First-principles data

AgCuGa2Se4 (space group I-4), (101) surface, ending in Cu over Se, from the bulk band edges by hybrid DFT (HSE06) -> ionization energy 5.72 eV
Ag2FeGeSe4(110) surface (space group Pmn2_1), Fe-terminated, with Se beneath by DFT (r2SCAN) -> surface energy 0.25 J/m2
zinc-blende gallium monophosphide, interstitial Na diffusion, +1 charge state by hybrid DFT (HSE06) -> migration barrier (in all three dimensions) 1.12 eV
Th2O(PO4)2 (space group Cmce), C on O's site, site 16g at 0.17 0.18 0.42 by DD-RSH-CAM (remark: further charges may be stable) -> transition level above valence band (-1/-2) 6.48 eV, transition level below conduction band (-1/-2) 2.79 eV
EuUI6(110) surface (space group C2/c), I-terminated, with Eu beneath by r2SCAN+rVV10 -> tensile surface stress averaged over directions 0.0 N/m
NiAs-type CrSe (space group P63/mmc) by DFT (r2SCAN) -> volume 19.2 Å³/atom; vs expt.: volume 17.69 Å³/atom (diffraction)
SrBi2O4(0001) surface (space group R-3m), BiO-terminated, with O beneath, from the bulk band edges by hybrid DFT (HSE06) -> electron affinity 1.75 eV
quartz (silicon(IV) oxide) (space group P3_221), C atom occupying an O lattice site neighboring the Cu interstitial by hybrid DFT (HSE06) (remark: the host may rearrange around C_O–Cu_i(-3); C_O–Cu_i(-3) may not be converged) -> net spin moment (charge -3) 0 μB
ZrO2 (space group Pca21), Ca on Zr's site by hybrid DFT (HSE06) -> transition level above valence band (0/-2) 1.12 eV, transition level below conduction band (0/-2) 4.38 eV
ordered Sr0.5Ca0.5O2(10-2) surface (space group C2), O-terminated, with O and SrCa beneath, from the bulk band edges by hybrid DFT (HSE06) -> ionization energy 5.69 eV
Dy2O3 (space group Ia-3), In on Dy's site, site 8a at 0 0 0, in the growth that favours it most by r2SCAN with HSE06 band edges -> formation energy with Fermi level in mid gap 0.30 eV
β-ZnP2 (space group P21/c), (001) surface, ending in P over P and ZnP, from the bulk band edges by hybrid DFT (HSE06) -> ionization energy 5.43 eV
tetragonal strontium tin oxide (space group I4/mcm), Li atom occupying a Sr lattice site, in the growth that favours it most by r2SCAN with HSE06 band edges -> formation energy with Fermi level in mid gap 1.70 eV
BaCuScTe2Se (space group Cmcm), interstitial Cu diffusion, ion charge: 1, path: the easiest that leads in all three directions by r2SCAN+rVV10 on a learned potential's paths -> migration barrier in all three directions 1.21 eV
MnV4Se8 (space group F-43m), (111) surface, ending in Mn over Se, from the bulk band edges by hybrid DFT (HSE06) -> electron affinity 5.19 eV
CsAgO (space group I4/mmm), F atom occupying an O lattice site by hybrid DFT (HSE06) -> transition level above valence band (+1/0) 1.92 eV, transition level below conduction band (+1/0) 0.83 eV, transition level above valence band (0/-1) 2.02 eV, transition level below conduction band (0/-1) 0.72 eV
NaBa4Sb3O12 (space group Im-3m), H interstitial, in the growth that favours it most by r2SCAN with HSE06 band edges -> formation energy with Fermi level at valence band top (charge +1) -1.76 eV, formation energy with Fermi level at valence band top (charge -1) 5.14 eV
β-gallium sesquioxide, C atom occupying an O lattice site neighboring a Ti atom occupying a Ga lattice site by hybrid DFT (HSE06) (remark: the host may rearrange around C_O–Ti_Ga(+5); C_O–Ti_Ga(+5) may not be converged) -> metastable transition level above valence band (+5/+4) 1.99 eV, metastable transition level below conduction band (+5/+4) 2.19 eV
Zr3Cu4Si6(001) surface (space group I4/mmm), terminated by half a layer of Si, with Zr beneath and, on the other side, terminated by half a layer of Si, with 2 Cu beneath by DFT (r2SCAN) -> mean surface energy 1.88 J/m², mean tensile surface stress averaged over directions 2.0 N/m
HfZrO4 (space group Pc), F on O's site next to a vacancy of Hf, an ordered alloy by hybrid DFT (HSE06) (remark: F_O–v_Hf can rearrange into a lower defect) -> metastable transition level above valence band (-1/-2) 1.98 eV, metastable transition level below conduction band (-1/-2) 3.60 eV, metastable transition level above valence band (-2/-3) 1.39 eV, metastable transition level below conduction band (-2/-3) 4.20 eV
As2SeS2 (space group P21/c), N on S's site, site 4e at 0.37 0.63 0.38 by hybrid DFT (HSE06) -> transition level above valence band (+2/+1) 0.07 eV, transition level below conduction band (+2/+1) 1.73 eV, transition level above valence band (+1/0) 0.07 eV, transition level below conduction band (+1/0) 1.72 eV, transition level above valence band (0/-1) 0.60 eV, transition level below conduction band (0/-1) 1.19 eV
AlAsO4 (space group P3121), interstitial O by r2SCAN with HSE06 band edges -> zero phonon line (hole capture at charge -1) 3.50 eV, relaxation energy (hole capture at charge -1) 2.30 eV, emission peak if radiative (hole capture at charge -1) 1.20 eV, emission width at 300 K (hole capture at charge -1) 0.86 eV
Ag2CdO4 (space group I4_1/a), O self-interstitial by r2SCAN with HSE06 band edges -> unpaired electrons (charge +1) 1, unpaired electrons (charge 0) 0.00
wurtzite GaN (space group P63mc), As on N's site next to F on N's site by DFT (r2SCAN) -> metastable transition level above valence band (+2/+1) 1.85 eV, metastable transition level above valence band (+1/0) 1.41 eV